[r2SCAN+D3(BJ)] WReS2Se2 [P-6m2], +2.25% biaxial strain in the (0001) plane: volume = 19.3 Å³/atom
[PBE] In₃AlGaN₂P₃ [Cm, no. 8]: volume = 19.4 Å³/atom
[MACE-MPA-0 (machine-learned potential)] SiGe₃ [P3m1, no. 156], +1.5% equibiaxial strain in (0001): volume = 23.2 Å³/atom
[MACE-MPA-0 (machine-learned potential)] BiAs₃Se₂Te₄ [Imm2, no. 44]: volume = 27.7 Å³/atom
[LDA] Ga₅AlN₆ [P31m, no. 157]: volume = 11.0 Å³/atom
[PBEsol] delta-WN [P6̄m2, no. 187], +0.5% [11̄00] uniaxial strain: volume = 10.1 Å³/atom; vs measured: unstrained WN (P-6m2): volume 10.23 Å³/atom (diffraction)
[PET-MAD-S 1.6 (machine-learned potential)] wurtzite InN [P63mc], at 4.5 GPa: volume = 15.1 Å³/atom; vs measured: InN (P63mc) at ambient pressure: volume 15.39 Å³/atom (diffraction)
[MACE-MPA-0 (machine-learned potential)] gamma-ZrH: volume = 13.1 Å³/atom; vs measured: volume 13.01 Å³/atom (diffraction)